GdTi2B6 (Pmma, #51) by PBE -> G 192 GPa, Young's modulus of elasticity 440 GPa
CaMnCoSi2 (P4/nmm, #129), double counting: fixed, kelvin: 600 by PBEsol+DMFT at 600 K with a fixed double counting, paramagnetic -> band gap of the paramagnetic state from DMFT 0.0 eV, largest screened local moment along one axis from paramagnetic DMFT 2.6 Bohr magnetons, maximum root-mean-square z component of the instantaneous local moment in DMFT 3.03 Bohr magnetons
LiCdVF6 (P-31c, #163) by r2SCAN+rVV10 -> calculated minimum vertical gap between the valence and conduction bands 1.13 eV
MgAlPTe (P3m1, #156) by HSE06 -> calculated minimum vertical gap between the valence and conduction bands 1.74 eV
Fe2Cl3 (Cm, #8), double counting: fixed, kelvin: 600 by PBEsol+DMFT at 600 K with a fixed double counting, paramagnetic -> band gap of the paramagnetic state from DMFT 0.4 eV, largest screened local moment along one axis from paramagnetic DMFT 3.7 Bohr magnetons, maximum root-mean-square z component of the instantaneous local moment in DMFT 3.74 Bohr magnetons
BeF2 (beryllium fluoride) (I-43m, #217) by r2SCAN -> volume 16.0 Å3/atom; vs measured: volume 17.24 Å³/atom (diffraction)
U2CoOs (C2, #5) by r2SCAN -> D_calc 17.93 g/cm^3, cohesive energy of the solid 6.05 eV atom⁻¹, DOS at EF 0.92 per eV per atom
Mn2FeSbO6 (R3, #146), transition: Curie by r2SCAN linear response, Monte Carlo -> Curie temperature from linear response 394 K
Ag2SrSiS4 (I-42m, #121) by HSE06 -> calculated band-gap energy 1.73 eV; vs measured: band gap 2.08 eV (tetragonal)
VPO4·H2O (C2/c, #15) by r2SCAN+U+rVV10 -> volume 9.6 Å3/atom
SrHBr (strontium hydride bromide) (P4/nmm, #129) by r2SCAN -> volume 21.8 Å3/atom; vs measured: volume 21.99 Å³/atom (diffraction)
LiCrTe2 (P-3m1, #164) by r2SCAN+rVV10 -> maximum magnetic moment on an individual atom 3.18 Bohr magnetons, saturation magnetic polarisation Js 0.00 T, energetic preference for ferromagnetism over the lowest-lying alternative ordering -3 meV per magnetic atom; vs measured: ordered moment 2.36 μB (for Cr, 4 K, neutron powder diffraction)
LiYSi (P-62m, #189) by PBE -> net magnetic moment μ 0.00 μ_B/atom
Na2LiDyCl6 (R3, #146) by r2SCAN -> D_calc 2.92 g/cm^3, ΔE vs. competing phases 5 meV/atom
ScBeSiP (P4/nmm, #129) by r2SCAN -> E_form -0.68 eV atom⁻¹
WC-type vanadium nitride (P-6m2, #187) by derived from r2SCAN and from the RPA on formation and cohesion (on PBE's orbitals) -> random-phase approximation (RPA) correction to the energy of formation 0.19 eV atom⁻¹
BaSiOTeSe (P212121, #19) by HSE06+D3 -> calculated minimum vertical gap between the valence and conduction bands 3.39 eV, D_calc 4.98 g/cm^3, ΔE vs. competing phases 58 meV/atom
ZrHg2GeTe (P4/nmm, #129) by r2SCAN -> G 23 GPa, Young's modulus of elasticity 57 GPa
KNaLi2O2 (P4/nmm) by r2SCAN -> E_form -1.60 eV atom⁻¹
Sr4NiTaO8 (Cmmm) by r2SCAN+U (remark: the magnetic order is undecided) -> net magnetic moment μ 0.07 μ_B/atom
HfMnNi2 (Fm-3m, #225) by r2SCAN -> E_form -0.35 eV atom⁻¹
NiMnCl4 (Fdd2, #43) by r2SCAN+U -> maximum magnetic moment on an individual atom 4.46 Bohr magnetons, saturation magnetic polarisation Js 0.00 T, energetic preference for ferromagnetism over the lowest-lying alternative ordering -40 meV per magnetic atom
Ti3NbO8 (P2/m) by r2SCAN (remark: the magnetic order is undecided) -> net magnetic moment μ 0.04 μ_B/atom
Ti2GeO6 (C2, #5) by an optimally tuned hybrid (PBE-based, with a spin-orbit correction) -> calculated energy difference ΔEg between the smallest direct and fundamental band gaps using the optimally tuned (OT) hybrid 0.04 eV
ScTe (scandium monotelluride) (P63/mmc, #194), no spin by r2SCAN -> D_calc 5.64 g/cm^3, cohesive energy of the solid 4.47 eV atom⁻¹, DOS at EF 0.587 per eV per atom; vs measured: ScTe (hexagonal, P63/mmc): density 5.65 g/cm³ (298 K)
Ca2BrClF2 (P4mm, #99) by evGW0 -> calculated band-gap energy 8.80 eV
Cs3Ag2AuP2 (C2/m, #12) by HSE06 -> E_form -0.42 eV atom⁻¹
Ta3Nb2B6 (Amm2, #38) by PBE -> net magnetic moment μ 0.00 μ_B/atom
Cu2MgMn3O8 (R-3m, #166) by PBE -> D_calc 5.12 g/cm^3, cohesive energy of the solid 4.82 eV atom⁻¹
Na3Ni4F18 (R3, #146) by r2SCAN+U (remark: the magnetic order is undecided) -> net magnetic moment μ 0.12 μ_B/atom
rock-salt lead telluride (Fm-3m, #225) by r2SCAN+rVV10 -> E_form -0.49 eV atom⁻¹; vs measured: formation enthalpy -70.91 kJ/mol, or -0.36749 eV/atom (altaite, 298 K)
Be2I3Br (P21, #4) by r2SCAN+rVV10 -> E_form -0.75 eV atom⁻¹